HSEsol gives hexagonal HgS (mercury sulfide) [#186] a calculated band gap E_g of 0.4 eV. In the lab, HgS (trigonal) shows a band gap of 2.0 eV (approximate value).

HSE predicts that orthorhombic InGaAsSb [#25] (remark: doubtful: the step to a band edge, which was taken from another method's bands, may not hold here) has a calculated band gap E_g of 0.0 eV.

revTPSS gives cubic Rb2HgBiF6 (rubidium mercury bismuth fluoride) [#225] a calculated band gap E_g of 0.0 eV.

DFT-LDA gives 4H-tin disulfide a calculated band gap E_g of 0.9 eV. Experiment gives it a band gap of 2.22 eV (4-layer polytype, optical absorption).

r²SCAN gives cubic Pt-Au compound PtAu4 [#229] a calculated band gap E_g of 0.0 eV.

GGA-PBEsol predicts that monoclinic MgZnSi2O6 [#8] has a calculated band gap E_g of 1.8 eV.

GLLB-SC predicts that Ba2SrTi3O9 [Cmmm] (at 20 GPa) has a calculated band gap E_g of 4.0 eV.

rev-vdW-DF2 gives PbTiCl6 [R3] (+1% biaxial strain in the (0001) plane) a calculated band gap E_g of 2.0 eV.

GGA-PBEsol gives cubic molybdenum monocarbide a calculated band gap E_g of 0.0 eV. As measured, MoC (Fm-3m) has a band gap of 0 eV (NaCl type, a metal, no gap).

MS2 gives tetragonal Mn2AsCl [#99] (remark: doubtful: so small a gap may close between the k-points) a calculated band gap E_g of 0.0 eV.

LAK gives rhombohedral KLiTa2O6 (potassium lithium tantalum oxide) [#146] (under 6 GPa) a calculated band gap E_g of 3.7 eV.

DFT-LDA gives wurtzite SiGe a calculated band gap E_g of 0.4 eV. Measurements on Si0.5Ge0.5 (alloy, amorphous) find an optical gap of 1.45 eV (film, hydrogenated a-Si,Ge:H, about 50 at.% Ge, glow discharge, Tauc plot).

PBE0 gives tetragonal HfTiO4 (hafnium titanate) [#115] a calculated band gap E_g of 4.7 eV. In experiments on HfTiO4 (orthorhombic, Pbcn), the optical gap is 3.42 eV (nanostructure, nanocrystalline sputtered film, allowed indirect transition, optical transmission).

HSE predicts that Li2TaVO6 [P4/m] has a calculated band gap E_g of 1.9 eV.

HSE gives a freestanding sheet of InSe (indium monoselenide) a calculated band gap E_g of 2.2 eV.

GGA-PBEsol gives a freestanding sheet of ZrSnSe4 (zirconium tin selenide) (in the ZrSnS4 lattice) a calculated band gap E_g of 0.0 eV.

optB88-vdW gives rock-salt MgS [Fm-3m] (+3.6% shear strain between [001] and [110]) a calculated band gap E_g of 2.6 eV.

LAK gives rhombohedral Au-Ag-In compound AuAgIn6 [#166] a calculated band gap E_g of 0.0 eV.

GGA-PBEsol gives Sc5GaN6 [C2/m] (on the lattice of Sc5InN6) a calculated band gap E_g of 0.3 eV.

PBE+D3(BJ) predicts that monoclinic Mo2SSe2Te [#8] (under 1 GPa) has a calculated band gap E_g of 0.5 eV.

GFN1-xTB (tight binding) gives TiO2 [Pnma] (-1.5% biaxial strain in the (001) plane) (remark: doubtful: it relaxed to a cell whose proportions differ from the given one's by over 8%) a calculated band gap E_g of 2.2 eV. Experimentally, unstrained TiO2 (phase not stated) has a band gap of 3.2 eV.

rev-vdW-DF2 predicts that monoclinic Sn3GeO4 [#8] has a calculated band gap E_g of 1.4 eV.

PBE0@PBE gives SrSnBr4 [P4/nmm] a calculated band gap E_g of 4.1 eV.

r²SCAN gives SnSSe [P3m1] (+1.2% biaxial strain in the (0001) plane) a calculated band gap E_g of 0.8 eV. Experiment gives SnSSe (alloy, P-3m1) a band gap of 1.59 eV (nanostructure, diffuse reflectance).

GFN1-xTB (tight binding) predicts that 1T-platinum disulfide (under biaxial strain of -1.2% in the (0001) plane) has a calculated band gap E_g of 0.0 eV. Experimentally, unstrained PtS2 (P-3m1) has a band gap of 0.95 eV (layer-type structure).

PBE+D3(BJ) predicts that trigonal CaBe2As2 (calcium beryllium arsenide) [#164] has a calculated band gap E_g of 0.6 eV.

revPBE gives orthorhombic TaWMo2P4 (tantalum tungsten molybdenum phosphide) [#25] (under biaxial strain of +0.8% in the (001) plane) a calculated band gap E_g of 0.0 eV.

r²SCAN+rVV10 gives monoclinic HfNbSe4 (hafnium niobium selenide) [#10] (under 3 GPa) a calculated band gap E_g of 0.0 eV.

r²SCAN+D3(BJ) gives orthorhombic BrF3 (bromine trifluoride) [#36] (under biaxial strain of +1% in the (001) plane) a calculated band gap E_g of 2.5 eV.

GGA-PBEsol gives monoclinic Hf3NbN4 (hafnium niobium nitride) [#12] (under biaxial strain of +2.4% in the (010) plane) a calculated band gap E_g of 0.0 eV.

GGA-PBE predicts that monoclinic SnSiO4 [#5] (under 12 GPa) has a calculated band gap E_g of 2.0 eV.

GGA-PBE predicts that monoclinic ScInN2 (scandium indium nitride) [#12] has a calculated band gap E_g of 1.2 eV.